Within DFT-PBE, AlAs₂Ga [Cm, #8] (remark: doubtful: it includes the strain energy of another functional's geometry) is found to have a formation energy of -0.42 eV/atom.

Within GW (G0W0@PBEsol), MoS₄W [P-6m2, #187] is found to have a calculated band gap of 1.29 eV. Measurements on MoS4W (alloy, P63/mmc) find a band gap of 1.4 eV (photoluminescence at ambient conditions).

Within PBE+D3(BJ), a sheet of SnSeTe (two layers, parallel, Te over Te) is found to have a density of states within about 0.2 eV of the Fermi level of 0.317 states/eV per atom and a binding energy of the two layers of 0.403 J/m².

Within r2SCAN+rVV10, a 2D form of BiSbSeTe₂ (bilayer, 0° twist, Te atop Sb) is found to have a calculated band gap of 0.71 eV.

LiBiTiSnO6 [R3] (2 + 2 superlattice) was studied in DFT-r2SCAN, where its volume equals 12.0 Å³/atom.

zirconium chloride [P2/c, #13] was studied in PBE+D3(BJ), where its volume equals 27.2 Å³/atom. When it is measured, the volume is 27.82 Å³/atom (diffraction).

Within SevenNet-0 (machine-learned potential), Al₂AsP [P3m1, #156] (3:3 superlattice) is found to have a shear modulus (Hill average) of 35.42 GPa, a Young's modulus (Hill average) of 92.39 GPa, a Poisson's ratio (Hill average) of 0.304, a Vickers hardness (empirical estimate) of 5.349 GPa, a longitudinal speed of sound in a polycrystal of 6.475 km/s and a transverse speed of sound in a polycrystal of 3.435 km/s.

A 2D form of BiSbTe₃ (2L, θ = 0°, Te aligned over a deeper Te atom) was studied in DFT-r2SCAN (remark: doubtful), where its electron affinity equals 4.36 eV.

WMoP2As2 [Cm] was studied in DFT-PBEsol, where its formation energy equals -0.34 eV/atom.

tungsten digermanide [I4/mmm, #139] was studied in r2SCAN+D3(BJ), where its volume equals 14.8 Å³/atom.

Within DFT (LDA), AuSb₂Sn₂ [Aea2, #41] (1:1 superlattice) (remark: doubtful) is found to have a density of states within about 0.4 eV of the Fermi level of 0.487 states/eV per atom.

Within DFT (LDA), GeHfO₈SiSn [Cmm2, #35] (1:1 superlattice) is found to have a calculated band gap of 2.14 eV.

Within DFT-PBE, CuO₂Sr₂Te [P4/mmm, #123] is found to have a density of states within about 0.4 eV of the Fermi level of 0.269 states/eV per atom.

Within DFT-PBE, Ta2Nb2AsP3 [Cm] (1 + 1 superlattice) is found to have a formation energy of -0.89 eV/atom.

Within DFT-r2SCAN, Mg₃SSe₂ [I-4m2, #119] is found to have a mean electron effective mass of 0.24 m_e.

Within PBE+D3(BJ), a sheet of PbTl2GeTe2 (two layers, parallel, Te over Tl) is found to have a work function of 4.98 eV.

Within PET-MAD-S 1.6 (machine-learned potential), C₂NbTa [P-6m2, #187] is found to have a shear modulus (Hill average) of 82.86 GPa, a Young's modulus (Hill average) of 221.7 GPa, an elastic constant C11 of 403.1 GPa, an elastic constant C12 of 116.5 GPa, an elastic constant C13 of 114.9 GPa and an elastic constant C33 of 571.5 GPa.

B₂CoFe [Pmn2₁, #31] was studied in TPSS (remark: doubtful: the average over energy may be far from the value at the Fermi level itself, and can even change the other way), where its spin polarisation near the Fermi level equals -47.05 %.

Within DFT-PBE, Ag4TiSe4 [I-42m] (remark: doubtful: it includes the strain energy of another functional's geometry) is found to have a formation energy of -0.40 eV/atom.

Within PET-OMat-S (machine-learned potential), C₂TaV [Imm2, #44] is found to have an elastic Debye temperature of 558.3 K.

Within EAM (force field), Co₂CuPt [P2/m, #10] is found to have a bulk modulus of 181 GPa.

Within DFT-PBE, Y2Ag2MgSn [P3m1] (1 + 1 superlattice) is found to have a volume of 24.2 Å³/atom.

Within PET-OMAD-S (machine-learned potential), C₄NbSi₂Ta [P3m1, #156] (1:1 superlattice) is found to have a volume of 12.2 Å³/atom.

Within DFT-PBE, Li2BiSbS4 [P4/mmm] (1 + 1 superlattice) is found to have a volume of 21.1 Å³/atom.